Simulation summary

When rhombohedral PtMnF₆ (R3̄) is calculated with LDA+U, the net magnetic moment μ is 0.0 μ_B/atom.
We ran MACE-MPA-0 (machine-learned potential) on monoclinic ZnPb₂O₂Br₂ (C2/m) (remark: doubtful: it includes the strain energy of another functional's geometry) and found that its formation energy is -1.3 eV per atom.
We ran M06-2X on Cd6S3Se2Te (P31m) and found that its theoretical smallest direct gap is 3.817 eV.
We ran GGA-PBEsol on monoclinic InNaK₂I₄ (P2/m) (+1.5% uniaxial strain along [010]) and found that its strain energy per atom is 0.326 meV per atom and its σ_uniaxial (tensile > 0) is 0.175 GPa.
As measured, FeNi3 (Pm-3m) has a volume of 11.14 Å³/atom (diffraction). When L12 FeNi₃ (Pm3̄m) is calculated with GGA-PBEsol, the average volume per atom is 11 Å³/atom.
We ran MACE-MPA-0 (machine-learned potential) on orthorhombic Zn₂SrO₃ (Immm) (-1.5% biaxial strain in the (001) plane) and found that its average volume per atom is 13 Å³/atom.
Experimentally, unstrained Al (Fm-3m) has a volume of 16.60 Å³/atom (diffraction). We ran PET-OMat-S (machine-learned potential) on Al (-1.2% uniaxial strain along [111]) and found that its average volume per atom is 16 Å³/atom.
We ran PET-MAD-S 1.6 (machine-learned potential) on MgPb3S3Se (R3m) and found that its formation energy is -0.9 eV per atom.
We ran GGA-PBEsol on hexagonal AlAu₂ (P6₃/mmc) and found that its crystallographic density D_x is 13.63 g cm⁻³, its mean distance to the closest neighbouring atom is 2.584 angstrom, its cell length a is 3.184 angstrom, its unit-cell edge length c is 11.68 angstrom and its avg. NN distance at the Al site (6 neighbors) is 2.584 angstrom.
When trigonal SnIn₂Rh₂ (P3̄m1) (-3% biaxial strain in the (0001) plane) is calculated with HSEsol (remark: without LO-TO splitting), the maximum zone-center phonon frequency (no LO-TO splitting) is 236 cm^-1.
When rhombohedral Sc₂S₂Se (R3̄m) is calculated with vdW-DF-cx, the conduction-band effective mass is 0.79 mₑ.
When rhombohedral ordered BaS₀.₅Te₀.₅ (R3̄m) is calculated with r2SCAN meta-GGA, the Hill-averaged shear modulus G_H is 21.26 GPa, the E_Hill is 53.46 GPa, the elastic constant C11 is 62.76 GPa, the elastic constant C12 is 20.96 GPa and the elastic constant C13 is 26.57 GPa.